Calculated properties

DFT-PBE run on orthorhombic ordered TiTaSi₁.₅Ge₀.₅ in Pmm2, #25 finished: heat of formation = -0.37 eV per atom
DFT-PBEsol run on tetragonal PbH₂ (lead(II) hydride) in P4₂/mnm, #136, 16 GPa finished: near-Fermi-level density of states (DOS, window half-width ≈ 0.2 eV) = 0.126 states/eV per atom
PET-OMAD-S (machine-learned potential) run on hexagonal N2 Ta1 V1 in P-6, #174 finished: heat of formation = -1.26 eV per atom
DFT-PBE run on rhombohedral C1 Cr1 Nb1 Si1 in R3m, #160, -0.8% (0001) biaxial strain finished: net magnetization = 0.13 Bohr magnetons per atom
DFT-PBEsol run on orthorhombic GaNbO₄ (gallium orthoniobate) in Pmc2₁, #26 finished: longest O bond length in the first coordination shell = 2.044 Å
DFT-PBEsol run on MnZn3 in Cmmm (remark: not the ground state) finished: volumetric mass density = 7.814 g/cm3, average nearest-neighbour interatomic distance = 2.653 Å, unit-cell parameter a = 5.310 Å, unit-cell parameter b = 7.427 Å, lattice parameter c = 2.706 Å, ⟨d_NN⟩ (Zn site, 12-fold coordination) = 2.662 Å
DFT-PBEsol run on ScGaAl2N4 in P3m1, +1.5% biaxial strain in the (0001) plane finished: volume per atom = 11.8 Å³/atom
DFT-PBE run on tetragonal C1 Hf1 N1 Zr1 in P4/mmm, #123, 3 GPa finished: lowest zone-center optical phonon frequency (negative if imaginary) = 185.9 1/cm
DFT-PBEsol run on Ca2TiZrO6 in P4/mmm, at 4.5 GPa (remark: doubtful) finished: orientationally averaged effective hole mass (harmonic average) = 1.394 m0
DFT-PBEsol run on orthorhombic ordered Ba₀.₅Sr₀.₅ZrO₃ in Imm2, #44, -1% (010) biaxial strain finished: E(ε) − E(0) = 3.325 meV/atom, direction-averaged in-plane stress σ_ip (positive for tension) = -3.689 GPa
PBE0@PBE run on trigonal Cd3 Se2 Te1 in P3m1, #156, P3m1 ordering, 33% unlike pairs finished: theoretical E_g = 1.50 eV
DFT-HSE06 run on Sr2FeNbO6 in P4/mmm, +4.5% biaxial strain in the (110) plane finished: highest spin magnetic moment among all atomic sites = 4.246 Bohr magnetons
MACE-MPA-0 (machine-learned potential) run on rock-salt lanthanum monophosphide finished: Voigt–Reuss–Hill shear modulus = 47.24 GPa, E_VRH = 115.3 GPa, elastic constant C11 = 149.8 GPa, elastic constant C12 = 27.92 GPa, elastic constant C44 = 39.80 GPa
DFT (LDA) run on rock-salt scandium monosulphide in Fm-3m, #225 finished: volume per atom = 16.7 Å³/atom; vs lab value: volume = 17.23 Å³/atom (diffraction)
DFT-PBEsol run on wurtzite lithium bromide in P6₃mc, #186 finished: bulk modulus K = 21 GPa; vs lab value: LiBr (Fm-3m): bulk modulus = 26.3 GPa (4.2 K)
rSCAN run on monoclinic Co2 Ni1 Pd1 in P2₁/m, #11, +2% (100) biaxial strain finished: near-Fermi-level density of states (DOS, window half-width ≈ 0.2 eV) = 0.822 states/eV per atom, spin polarization around the Fermi energy = -67.20 %, highest spin magnetic moment among all atomic sites = 1.956 Bohr magnetons
PBE+D3 run on orthorhombic C1 Se1 Sn1 Zn1 in I2₁2₁2₁, #24, [010] axis strained uniaxially by +1.5% (remark: doubtful: the gap is so narrow that the bands may be crossed or inverted) finished: theoretical E_g = 0.03 eV
DFT-HSE06 run on rhombohedral As2 Pb1 S2 Te2 in R-3m, #166 finished: theoretical E_g = 0.74 eV
DFT-PBE run on orthorhombic Mo1 Si4 Ti1 in Amm2, #38, +3% (001) biaxial strain finished: near-Fermi-level density of states (DOS, window half-width ≈ 0.2 eV) = 0.707 states/eV per atom, E(ε) − E(0) = 15.54 meV/atom, direction-averaged in-plane stress σ_ip (positive for tension) = 5.510 GPa
DFT-PBEsol run on trigonal ordered Mg₀.₂₅Cd₀.₂₅Zn₀.₅S in P3m1, #156, [0001] axis strained uniaxially by +1.5% finished: lowest zone-center optical phonon frequency (negative if imaginary) = 42.66 1/cm, mean electronic dielectric constant ε_∞ = 5.636
DFT-PBEsol run on orthorhombic MnTe (manganese monotelluride) in Cmcm, #63 finished: volume per atom = 20.7 Å³/atom; vs lab value: MnTe (P63/mmc): volume = 25.20 Å³/atom (diffraction)
DFT-r2SCAN run on monoclinic Ge3 Ni1 O8 Rb1 in C2, #5 finished: highest spin magnetic moment among all atomic sites = 1.990 Bohr magnetons
DFT-PBEsol run on wurtzite aluminium arsenide in P6₃mc, #186 finished: theoretical E_g = 1.64 eV; vs lab value: AlAs (phase not stated): band gap = 2.24 eV (4 K)
PET-OMat-S (machine-learned potential) run on PtPdNi4 in R-3m finished: elastic constant C11 = 345.3 GPa, elastic constant C12 = 146.4 GPa, elastic constant C13 = 34.20 GPa, elastic constant C33 = 354.5 GPa, elastic constant C44 = -25.68 GPa